Simulation summary

PbS (lead(II) sulfide) in P21/m (at 3 GPa) was studied in DFT-r2SCAN (remark: doubtful), where its static ε_r equals 30.5. Experimentally, PbS (phase not stated) at ambient pressure has a static permittivity of 175 (298 K, from measured phonon frequencies via Lyddane-Sachs-Teller relation). Within DFT-r2SCAN, CdGaSbTe in R3m (remark: doubtful: the gap is so narrow that the bands may be inverted) is found to have an electron effective mass of 0.02 m_0. D022 VPd3 in I4/mmm (+1.5% shear strain between [100] and [001]) was studied in MEAM (force field) (remark: without LO-TO splitting), where its highest phonon wavenumber at q = 0 (without LO–TO splitting) equals 270 1/cm. CsRbTe in F-43m was studied in PET-OMAD-S (machine-learned potential), where its bulk modulus equals 12 GPa. Rb2AgRhH6 in P-3m1 (-4.5% biaxial strain in the (0001) plane) was studied in r2SCAN+D3(BJ)-ATM, where its static ε_r equals 7.4. Within DFT-PBEsol, ordered Sn0.125Ge0.625Si0.25 in R3m is found to have a formation energy per atom of 0.05 eV per atom. Na3AuTe2 in R-3c was studied in DFT-PBEsol, where its atomic volume equals 30.6 Å^3/atom. Si2CN4 in Aea2 (-0.5% biaxial strain in the (001) plane) was studied in DFT-PBEsol, where its softest optical mode frequency at q = 0 (negative if unstable) equals 82.92 1/cm, its average high-frequency dielectric constant equals 3.564 and its directionally averaged long-wavelength refractive index equals 1.888. SiTe2 in I-42d (+1.6% uniaxial strain along [001], other dimensions held) was studied in DFT-HSE06, where its calculated electronic band gap equals 1.81 eV. Ba2CaB2SeS5 in Cm was studied in DFT-PBEsol, where its formation energy per atom equals -1.38 eV per atom. ZnTa3B8 in P6/mmm was studied in DFT-r2SCAN, where its density of electronic states g(E) within roughly 0.4 eV on either side of the Fermi level equals 0.230 states/eV per atom. Within DFT-r2SCAN, HfZr2B2 in C2/m is found to have a length of lattice vector a of 5.926 Å, a unit-cell parameter b of 10.28 Å, a cell length c of 3.394 Å, a calculated density of 7.500 g/cm³, a mean NN distance of 2.390 Å and a mean bond length at the B site for 6-fold coordination of 2.407 Å. Within EAM (force field), MoAl2 in P4/mmm is found to have an atomic volume of 22.0 Å^3/atom. NaCd2GaSe2S2 in Fmm2 was studied in DFT-r2SCAN, where its formation energy per atom equals -0.93 eV per atom. Within DFT-r2SCAN, Ga5AlN6 in C222 is found to have a formation energy per atom of -0.81 eV per atom. Within PBEsol on HSE06 bands + spin-orbit coupling, SrTe (strontium telluride) in P63/mmc is found to have a μ_n (directional avg., T = 300 K) of 50.75 cm²/(V s), a μ_n (⊥ c, T = 300 K) of 55.83 cm²/(V s), a mobility of electrons parallel to the c axis at T = 300 K of 40.60 cm²/(V s), a longitudinal electron mobility (parallel to stress, 300 K) of 55.83 cm²/(V s), a mean transverse electron mobility (⊥ to the loading axis, 300 K) of 48.21 cm²/(V s) and a Tr(μ_h)/3 at T = 300 K of 60.80 cm²/(V s). Within DFT-r2SCAN, Al2SiTe in I-42d (+0.75% shear strain between [001] and [100]) is found to have a strain energy E_s of 0.192 meV/atom and a σ_shear of 0.311 GPa. Within evGW0@r2SCAN, MgAl4As4Se in R3m is found to have a calculated min. direct gap of 2.892 eV. SrCaMg4Zn2Sn2 in Amm2 was studied in PET-MAD-S 1.6 (machine-learned potential) (remark: without LO-TO splitting), where its highest phonon wavenumber at q = 0 (without LO–TO splitting) equals 262 1/cm. Ta3Sc2Zn in P4/mmm was studied in r2SCAN+SOC, where its density of electronic states g(E) within roughly 0.2 eV on either side of the Fermi level equals 0.838 states/eV per atom. Within DFT-PBEsol, HfZr3C4 in I4/mmm is found to have an atomic volume of 12.6 Å^3/atom. Within DFT-r2SCAN, SrP in P-6m2 is found to have an atomic volume of 28.8 Å^3/atom. Experiment gives SrP (P-62m) a volume of 28.14 Å³/atom (diffraction). Within LDA (VWN), Ir2CuAl in P4/mmm is found to have a density of electronic states g(E) within roughly 0.2 eV on either side of the Fermi level of 0.947 states/eV per atom and a Fermi velocity averaged over the Fermi surface of 3.059 10⁵ m/s. Within DFT-PBEsol, Hf3N4 in C2/m is found to have a formation energy per atom of -1.74 eV per atom.